orthorhombic ZnSiN2 (Pna21) by DD-RSH-CAM with spin-orbit coupling => computed Eg 5.60 eV
Cm3TaO7 (Cmcm) by HSE => computed Eg 4.43 eV
hexagonal Zr7Ge2C6 (P63/mmc) by r²SCAN => computed Eg 0.00 eV
alpha-GaO(OH) (Pnma) by HSE => computed Eg 5.24 eV [experiment: GaO(OH) (Pnma): band gap = 4.9 eV (nanostructure, UV-vis absorption)]
trigonal ZnTaAsO6 (P312) by r²SCAN => computed Eg 2.70 eV
wolframite-type ScTaO4 (P2/c) by evGW0 => computed Eg 6.70 eV
monoclinic BN2S2OF7 (P21/m) by HSE => computed Eg 7.52 eV
orthorhombic KSn2I4Br (Cmcm) by HSE => computed Eg 1.87 eV
beta-Si3N4 by GW (G0W0@r2SCAN) => computed Eg 6.74 eV [experiment: Si3N4 (amorphous): band gap = 5.0 eV (stoichiometric)]
hexagonal NaSnN (P63mc) by HSE => computed Eg 1.81 eV
trigonal Hf8Al2Pb2N5 (P-3m1) by r²SCAN => computed Eg 0.00 eV
tetragonal SrAgSF (P4/nmm) by DD-RSH-CAM with spin-orbit coupling => computed Eg 3.14 eV
trigonal MnZn2P2 (P-3m1) by HSE => computed Eg 0.73 eV
NdGaO3 (Pnma), start: r²SCAN by GW (G0W0@r2SCAN) (remark: 4f levels left out) => computed Eg 6.04 eV [experiment: band gap = 3.8 eV (single crystal)]
orthorhombic SmPdSn (Pnma) by r²SCAN (remark: 4f levels left out) => computed Eg 0.00 eV
monoclinic BiP9 (P21/m) by HSE => computed Eg 2.01 eV
vacancy-ordered double perovskite Cs2TeCl6 by HSE => computed Eg 3.40 eV [experiment: optical gap = 3.15 eV (powder, 300 K, UV-vis absorption)]
trigonal Ba8RuTa15O48 (P312) by r²SCAN => computed Eg 1.85 eV
Ag2S (Cmcm) by HSE => computed Eg 2.09 eV [experiment: Ag2S (low-temperature monoclinic, P21/c): band gap = 1.0 eV (298 K)]
NdCuO3 (R-3c) by HSE (remark: 4f levels left out) => computed Eg 1.89 eV
Si40C39 (I-4) by HSE => computed Eg 1.00 eV
rhombohedral Tl2Ge2S3 (R-3m) by HSE => computed Eg 0.11 eV
tetragonal FrLiAl4Sb2Te4 (I-4m2) by r2SCAN+D4 => computed Eg 1.43 eV
YBi2O4Cl (P4/mmm) by HSE => computed Eg 2.43 eV [experiment: band gap = 2.5 eV (powder, diffuse reflectance)]